cristobalite-type PNO (I212121) by DFT-r2SCAN -> volume 12 Å³ per atom
trigonal PbTiTeO6 (P312) by DFT-r2SCAN -> static dielectric constant 27
RaMgPH (P3m1), +0.5% biaxial strain in the (0001) plane by DFT-HSE06 -> volume 23 Å³ per atom
hcp gold (P63/mmc) by DFT-r2SCAN -> density of states within about 0.2 eV of the Fermi level 0.279 states/eV per atom, mean Fermi velocity 13.97 10⁵ m/s, shear modulus (Hill average) 23.92 GPa, Young's modulus (Hill average) 68.22 GPa, Poisson's ratio (Hill average) 0.426, longitudinal speed of sound in a polycrystal 3.156 km/s; vs expt.: Au (Fm-3m): shear modulus 28.5 GPa (polycrystal, hard-drawn), longitudinal speed of sound 3.24 km/s (polycrystal, 295 K); Au (fcc, Fm-3m): Young's modulus 80 GPa (293 K); Au (phase not stated): Poisson's ratio 0.42 (298 K, 99.8% purity)